TbOF in Cmme was studied in r²SCAN-L, where its magnetization M equals 0.00 μ_B/atom.
Co2PtPd in Pmmm, #47 was studied in N12, where its magnetization M equals 1.06 μ_B/atom.
EuAgAl3 in I4mm, #107 was studied in HSEsol, where its magnetization M equals 1.42 μ_B/atom.
Fe2GaAsO6 in R3 was studied in r2SCAN meta-GGA, where its magnetization M equals 0.00 μ_B/atom.
Within N12, MnAs2O6 in P-31m, #162 is found to have a magnetization M of 0.56 μ_B/atom.
Nb6GaCo in Pm-3, #200 was studied in SCAN, where its magnetization M equals 0.15 μ_B/atom.
Within GGA-PBEsol, Fe3GaN in Cmcm, #63 (+0.5% (001) biaxial strain) is found to have a magnetization M of 0.88 μ_B/atom.
Mn4Fe7RhSi4 in P-43m, #215 was studied in DFT-LDA, where its magnetization M equals 0.81 μ_B/atom.
FeCo2Zn in Fm-3m, #225 was studied in WC, where its magnetization M equals 1.22 μ_B/atom.
Within HISS, MgVN2 in R-3m, #166 (antiferromagnetic order between adjacent (10-11) planes) is found to have a magnetization M of 0.00 μ_B/atom.
TiReS3Se in R3m, #160 was studied in BEEF-vdW, where its magnetization M equals 0.05 μ_B/atom.
CoAu7 in I4/mmm (on the lattice of CoPd7) was studied in vdW-DF2, where its magnetization M equals 0.16 μ_B/atom.
Mn2Fe2Pd3 in Imm2 (+2.25% shear strain between [100] and [010]) was studied in r2SCAN meta-GGA (remark: doubtful: it relaxed to a cell whose proportions differ from the given one's by over 8%), where its magnetization M equals 2.06 μ_B/atom.
Within GGA-PBEsol, Gd3S2F4 in I4/mmm, #139 is found to have a magnetization M of 2.26 μ_B/atom.
Within BEEF-vdW, V3CoNi3Si5 in R3m is found to have a magnetization M of 0.10 μ_B/atom.
FeCoPdNi in P2/m, #10 (+0.5% (001) biaxial strain) was studied in AM05, where its magnetization M equals 1.37 μ_B/atom. In the lab, unstrained Fe0.25Co0.25Ni0.25Pd0.25 (alloy, Fm-3m) shows a saturation moment per atom of 1.458 μB (50 K, isothermal magnetization curve).
Within HSE06 hybrid DFT, Co2Pd3Pt3 in Fmmm (remark: not the ground state) is found to have a magnetization M of 0.18 μ_B/atom.
Mo2FePt9 in P4/mmm, #123 was studied in HSE12, where its magnetization M equals 0.78 μ_B/atom.
holmium monoselenide in I4/mmm, #139 (under uniaxial strain of +3% in the [100] direction, other dimensions fixed) was studied in DFT-LDA, where its magnetization M equals 0.00 μ_B/atom.
Within rev-vdW-DF2, MnPtSe3S in Pm, #6 (↑↑↓ spin order) is found to have a magnetization M of 0.15 μ_B/atom.
TaIrCo4 in F-43m, #216 (-0.75% (001) biaxial strain) was studied in HSE06 hybrid DFT, where its magnetization M equals 1.32 μ_B/atom.
VMnIrRh in Pmmm, #47 (+3% (001) biaxial strain) was studied in GGA-PBEsol (remark: doubtful), where its magnetization M equals 0.39 μ_B/atom.
Mn23C6 in Fm-3m, #225 (at p = 6 GPa) was studied in GAM, where its magnetization M equals 0.59 μ_B/atom.
HfZrFe4 in P-3m1 was studied in HSE06 hybrid DFT, where its magnetization M equals 1.34 μ_B/atom.
DyRuNi in Imma, #74 was studied in GGA-PBEsol, where its magnetization M equals 1.63 μ_B/atom.
Within WC, V2GaO6 in C2/m, #12 is found to have a magnetization M of 0.11 μ_B/atom.
Within PBEsol+U, K2H4FeS2O10 in P-1, #2 is found to have a magnetization M of 0.21 μ_B/atom.
FeCuSn in Cmcm was studied in GGA-PBEsol, where its magnetization M equals 0.00 μ_B/atom.
FeNiAs in P-62m, #189 (↑↑↓ spin order) was studied in TM, where its magnetization M equals 0.25 μ_B/atom.
MnCuZn6 in P4/mmm, #123 (+1% (001) biaxial strain) was studied in r2SCAN meta-GGA, where its magnetization M equals 0.45 μ_B/atom.
Eu2SiN2O2 in P-3m1, #164 was studied in HSE06 hybrid DFT, where its magnetization M equals 1.71 μ_B/atom.
Within GGA-PBEsol, CuFe2Se4 in C2/m is found to have a magnetization M of 0.22 μ_B/atom.